First-principles data

compound; symmetry; theory; result; observed
NiPt; Fd-3m; r²SCAN; "maximum magnetic moment on an individual atom 0.91 μB; saturation magnetisation μ_0M_s 0.47 T; absolute value of the spin polarization at E_F 58 %; lowest energy among non-FM spin configurations, referenced to FM 63 meV per magnetic atom"; "Ni0.5Pt0.5 (alloy, Fm-3m): ordered moment 0.28 μB (for Ni, magnetic diffuse neutron scattering); NiPt (disordered, Fm-3m): saturation moment per atom 0.25 μB (disordered, vibrating sample magnetometer)"
anti-Ruddlesden–Popper Ca4Bi2O; -; r2SCAN, harmonic; "min. optical phonon freq. at Γ (DFT-r2SCAN, neg. if imag.) 54 cm^-1; highest zone-centre mode frequency from r²SCAN, neglecting LO–TO splitting 316 cm^-1; lowest phonon frequency at cell-doubling wave vectors from r2SCAN (negative values denote imaginary modes) -19 cm^-1; largest imaginary phonon frequency (r2SCAN, given as negative, 0 if none) -20 cm^-1; ω_max (r2SCAN) 402 cm^-1"; -